Simulation summary

RPBE gives β-SrSi2 a volume of 23.8 Å3/atom. Experiment gives it a volume of 22.63 Å³/atom (diffraction).
PET-MAD-S 1.6 (machine-learned potential) gives Cu2AuAg [Pmm2] a volume of 14.7 Å3/atom.